First-principles data

## tetragonal Cd2OTe (I-42d)
LDA results
calculated band gap: 0.0 eV

## cubic FeRhTi2 (Fm-3m)
PBEsol+DMFT results
calculated band gap: 0.0 eV

## TaMoRh2 (P4/mmm), 1 + 1 superlattice
HSE results
calculated band gap: 0.0 eV

## trigonal Cu2MgPd3 (P-3m1)
HSE results
calculated band gap: 0.0 eV

## Cr4AsP (P4/nmm), 2 + 2 superlattice
PBEsol+SOC results
remark: not the ground state
calculated band gap: 0.0 eV

## cubic AlNiTcTi (F-43m)
r²SCAN results
calculated band gap: 0.0 eV

## orthorhombic AlGaTe3 (Imm2), periodic 1/1 multilayer
HSE results
calculated band gap: 1.7 eV

## tetragonal GaNiZn (P4_2/mmc)
HSE results
calculated band gap: 0.0 eV

## orthorhombic CoRhRu (Pmm2)
r²SCAN results
calculated band gap: 0.0 eV

## chalcopyrite copper aluminum selenide
TASK results
calculated band gap: 2.3 eV
experimental value: band gap 2.72 eV (298 K, direct)

## hcp gold
HSE results
calculated band gap: 0.0 eV
experimental value: Au (phase not stated): band gap 0 eV (a metal, no gap)

## CrB-type nickel monoboride
LDA results
calculated band gap: 0.0 eV
experimental value: band gap 0 eV (metallic, no gap)

## tetragonal Fe2NbPt (P4/mmm)
LDA results
calculated band gap: 0.0 eV

## rhombohedral BiInSe2 (R-3m)
HSEsol results
calculated band gap: 0.0 eV

## TiWSi2O8 (Imm2), 1 + 1 superlattice
rSCAN results
calculated band gap: 0.0 eV

## CuBS2 (I-42d)
LDA results
calculated band gap: 1.6 eV
experimental value: band gap 3.61 eV (powder, UV-Vis diffuse reflectance)

## hexagonal GaOTi2 (P6_3/mmc)
r2SCAN+D3(BJ) results
calculated band gap: 0.0 eV

## trigonal AlBa2GaH2Sn2 (P3m1), periodic 2/2 multilayer
HSE03 results
calculated band gap: 0.9 eV

## rock-salt InSb (Fm-3m)
vdW-DF-cx results
calculated band gap: 0.0 eV
experimental value: InSb (zinc blende, F-43m): band gap 0.17 eV (300 K, FTIR transmittance)

## tetragonal BrFRb (I4/mmm)
GW (G0W0@r2SCAN) results
calculated band gap: 5.6 eV

## PtPdNiAl (Pmmm)
HISS results
calculated band gap: 0.0 eV

## Li2AgSb (F-43m)
r²SCAN results
calculated band gap: 0.7 eV

## zincblende SiSn
WC results
calculated band gap: 0.5 eV

## monoclinic Ag2GaInO4 (P2/m), periodic 1/1 multilayer
r2SCANh results
calculated band gap: 1.5 eV

## tetragonal PdPtSi (P4/nmm)
sX-LDA results
calculated band gap: 0.0 eV

## monoclinic Nb2Se3 (P2_1/m)
HSEsol+SOC results
calculated band gap: 0.0 eV
experimental value: band gap 0 eV (a metal, no gap)

## PtGeTe (P213)
r2SCAN0 results
calculated band gap: 1.2 eV

## orthorhombic CdHgMgSe4Zn (Pmm2), periodic 1/1 multilayer
MN15 results
calculated band gap: 2.7 eV

## orthorhombic Au2InSb (Amm2)
HSE results
calculated band gap: 0.0 eV

## trigonal BiSbSc2 (P3m1), periodic 4/4 multilayer
vdW-DF-cx results
calculated band gap: 0.0 eV

## NbNi3 (P63/mmc)
HSE results
calculated band gap: 0.0 eV

## B1 cadmium monoxide
HSE results
calculated band gap: 0.9 eV
experimental value: band gap 0.84 eV (rocksalt, 300 K, indirect)